monoclinic LuCuS2 [P2/m, No. 10] by HSE06 → computed minimum vertical gap between the valence and conduction bands 2.54 eV
monoclinic Cd3Tl2Sb3 [C2/m, No. 12] by HSE06 → computed minimum vertical gap between the valence and conduction bands 0.60 eV
Fe2O3 [P-1] by r2SCAN+U → maximum local moment m_max 3.99 μ_B, volume magnetization μ0M 0.53 T, energy advantage of parallel spin alignment over the best alternative arrangement -202 meV per magnetic atom; vs experiment: Fe2O3 (α, corundum, R-3c): ordered moment = 5 μB (for Fe, approximate, neutron diffraction); Fe2O3 (γ, cubic spinel structure, Fd-3m): saturation magnetisation = 0.503 T (powder)
TiNF [Pmmn] by r2SCAN+D3 → formation energy per atom -2.5 eV per atom
trigonal Na3CrCl6 [P-31c, No. 163] by PBEsol+DMFT at 600 K → magnetic-ion contribution to the states at the poorer edge of that gap 68 %
NaPS3 [P21/m] by r2SCAN → density ρ 2.07 g/cm^3, E_compound − E_competing phases -11 meV/atom, cohesive energy 3.36 eV per atom
CuPS3 [P42/mnm] by r2SCAN → formation energy per atom -0.3 eV per atom
cubic Rb3LuF6 [Fm-3m, No. 225] by HSE06 → computed bandgap energy 7.6 eV
BaCuF4 [Cmc21], bands: r2scan by r2SCAN → energy width of the frontier d-orbital band 1.79 eV, dominant hopping parameter t for the frontier d bands 0.292 eV, electronic dimensionality from the connectivity of the dominant hopping integrals 2, spread in frontier d-orbital energies εd 0.62 eV
orthorhombic ZrTi2Cr3Ge3 [Amm2, No. 38] by r2SCAN → average volume per atom 16 Å³ per atom
orthorhombic lithium thiogallate [Pmc21, No. 26] by HSE06 → computed bandgap energy 3.4 eV; vs experiment: LiGaS2 (orthorhombic Pna21): band gap = 4.15 eV (single crystal, optical absorption)
cubic Cs2MnBr6 [Fm-3m, No. 225] by PBE → maximum local moment m_max 2.95 μ_B, volume magnetization μ0M 0.00 T, energy advantage of parallel spin alignment over the best alternative arrangement -2 meV per magnetic atom